Calculated properties

Compound  Space group  Case  Theory  Result  experiment
In11Y12AsS36  Pm, No. 6  -  HSE06+D3  calculated energy gap 2.30 eV  -
Fe3Co4Si  I4/mmm  (114) surface  r2SCAN  E_ads of H2O (r2SCAN) -0.49 eV; E_ads of NH3 (r2SCAN) -0.84 eV; ΔEad(H2O) − ΔEad(NH3) from DFT with r²SCAN 0.342 eV  -
SnFe3  P6_3/mmc, No. 194  -  PBEsol  cell volume per atom 13.2 Å³/atom  volume = 13.98 Å³/atom (diffraction)
yttrium fluoroselenide(021) slab  Cmcm, No. 63  -  r2SCAN  E_surf 0.51 J m⁻²  -